monoclinic CuOHBr [P21/c] was studied in r²SCAN+rVV10, where its largest atomic moment equals 0.60 μB, its magnetisation equals 0.00 T and its lead of parallel spins over the best other order equals -3 meV per magnetic atom.
monoclinic Sc2SiSe5 [C2/m] was studied in r²SCAN+rVV10, where its density equals 4.34 g/cm³ and its cohesive energy equals 4.72 eV/atom.
monoclinic MnInO5B [P21/c] was studied in r²SCAN+U, where its volume equals 10 Å³/atom.
CsMnIO6 [P21/m] was studied in r²SCAN+U, where its shear modulus equals 72 GPa and its Young's modulus equals 175 GPa.
Within r²SCAN, tetragonal Y2NF3(110) [P42/mcm] is found to have a surface energy of 0.9 J/m2.
B1 AlN was studied in GW (G₀W₀@r²SCAN), where its calculated band gap equals 6.9 eV. In the lab, AlN (adamantine, P63mc) shows a band gap of 6.2 eV (300 K).
Within r²SCAN, tetragonal Ni4VTi5(211) [P4/m] is found to have a surface energy of 2.0 J/m2.
cubic RuFe [Pm-3m] (no spin) was studied in r²SCAN, where its density equals 10.83 g/cm³, its cohesive energy equals 4.67 eV/atom and its states at Fermi level equals 2.89 per eV per atom.
orthorhombic CoMg2Se3 [Cmc21] was studied in r²SCAN+rVV10, where its formation energy equals -1.0 eV/atom.
Within r²SCAN+rVV10, Ca5Sb3 [P63/mcm] is found to have a volume of 30 Å³/atom. As measured, Ca5Sb3 (P63/mcm) has a volume of 31.02 Å³/atom (diffraction).
Mg3B6C8 [C2/c] was studied in the RPA on formation and cohesion (on r²SCAN's orbitals), where its formation energy by the RPA equals -0.19 eV per atom and its cohesive energy by the RPA equals 5.75 eV per atom.
trigonal Al2Cs26P6Te7 [P-3] was studied in SCAN, where its magnetic moment equals 0.0 μB/atom.